Compound, Space group, System, Functional, Remark, Resistivity from phonons at 300 K (in the basal plane) [μΩ cm], Resistivity from phonons at 300 K (along c) [μΩ cm], Electron-phonon coupling constant λ, Electrons' mean free path at 300 K [nm], expt.
delta-tungsten carbide, -, -1.2% uniaxial strain along [0001], DFT-r2SCAN, -, 11.31, 14.11, 0.156, 24.80, "unstrained WC (P-6m2): resistivity = 19.2 μΩ cm (printed as conductivity); unstrained WC (WC type, P-6m2): resistivity = 19.2 μΩ cm"
titanium aluminide, "P3̄m1, #164", -, DFT-r2SCAN, -, 31.50, 106.4, 0.656, 3.188, TiAl (phase not stated): resistivity = 48.5 μΩ cm (fused sample)
γ-molybdenum monocarbide, "P6̄m2, #187", at 15 GPa, DFT-PBEsol, -, 6.215, 7.232, 0.168, 26.27, MoC (hexagonal) at ambient pressure: resistivity = 50 μΩ cm; MoC (phase not stated) at ambient pressure: electron–phonon coupling constant = 0.67
palladium, "Fm3̄m, #225", +1.5% biaxial strain in the (001) plane, DFT-r2SCAN, -, 9.738, 10.20, 0.414, 7.421, "unstrained Pd (Fm-3m): resistivity = 11 μΩ cm (bulk value); unstrained Pd (fcc, Fm-3m): resistivity = 10.8 μΩ cm (273 K)"
3R-calcium disilicide, "R3̄m, #166", at 1 GPa, DFT-r2SCAN, doubtful, 48.52, 32.45, 0.155, 15.31, "CaSi2 (3-layer polytype, R-3m) at ambient pressure: resistivity = 33.2 μΩ cm (polycrystal, 273 K)"
H-phase CSTi₂, -, "+2% biaxial strain in the (0001) plane, other dimensions held", DFT-PBEsol, -, 16.61, 22.12, 0.117, 18.00, "unstrained CSTi2 (211 MAX phase, P63/mmc): resistivity = 52 μΩ cm (300 K)"
fluorite-type CoSi2, Fm-3m, "-3% uniaxial strain along [001], other dimensions held", DFT-r2SCAN, -, 8.027, 8.569, 0.371, 11.89, "unstrained CoSi2 (Fm-3m): resistivity = 15 μΩ cm (single crystal, 298 K, high residual resistivity from defects), resistivity = 17.25 μΩ cm"
HfB2, P6/mmm, on the lattice of TiB2, DFT-PBEsol, -, 2.833, 3.684, 0.109, 72.72, "unstrained HfB2 (hexagonal, P6/mmm): resistivity = 8.8 μΩ cm (298 K)"
Al₂CoRu, "P4/mmm, #123", 1 + 1 superlattice, DFT-PBEsol, -, 9.895, 8.858, 0.225, 12.28, -
CNZr₂, "R3m, #160", -, DFT-PBEsol, -, 22.44, 19.74, 0.337, 7.879, -
fcc iridium, "Fm3̄m, #225", +1.2% uniaxial strain along [001], DFT-PBEsol, -, 4.507, 4.408, 0.405, 8.848, "unstrained Ir (Fm-3m): resistivity = 5.29 μΩ cm (291 K), electron–phonon coupling constant = 0.33 (by McMillan's formula, from Tc and Debye temperature, assuming mu* = 0.13); unstrained Ir (fcc, Fm-3m): resistivity = 4.7 μΩ cm"
osmium, "P6₃/mmc, #194", "+1.6% biaxial strain in the (0001) plane, other dimensions held", DFT-PBEsol, -, 9.922, 6.058, 0.452, 7.552, "unstrained Os (P63/mmc): electron–phonon coupling constant = 0.39 (by McMillan's formula, from Tc and Debye temperature, mu* = 0.13); unstrained Os (hexagonal close packed, P63/mmc): resistivity = 9.5 μΩ cm (293 K)"